LaZnPO (P4/nmm): calculated and measured properties

Lattice constant a
- calculated, DFT (PBE): 4.045 Å
- calculated, hybrid DFT (HSE06): 4.033 Å
- calculated, DFT (r2SCAN): 4.027 Å
- experiment: 4.042 Å (tetragonal, isostructural with LaFePO, 300 K, powder XRD)
- experiment: 4.04 Å (powder)

Lattice constant c
- calculated, DFT (r2SCAN): 8.932 Å
- calculated, DFT (PBE): 8.952 Å
- calculated, hybrid DFT (HSE06): 8.954 Å
- experiment: 8.908 Å (powder)
- experiment: 8.91 Å
- experiment: 8.906 Å (tetragonal, isostructural with LaFePO, 300 K, powder XRD)

Band gap
- calculated, DFT (LDA): 0.48 eV
- calculated, GW (G₀W₀@r2SCAN): 1.67 eV
- calculated, PW91: 0.70 eV
- calculated, DFT (PBE): 0.64 eV
- calculated, evGW0: 1.85 eV
- calculated, r2SCAN0: 2.37 eV
- calculated, DFT (PBEsol): 0.49 eV
- calculated, BEEF-vdW: 0.74 eV
- calculated, GW (G₀W₀@PBE): 1.44 eV
- calculated, GW (G₀W₀@PBEsol): 1.45 eV
- calculated, DFT (r2SCAN): 0.91 eV
- calculated, hybrid DFT (HSE06): 1.43 eV
- calculated, r2SCAN+D3(BJ): 0.96 eV
- calculated, HSE06@PBE: 1.48 eV
- experiment: 1.5 eV (approximate)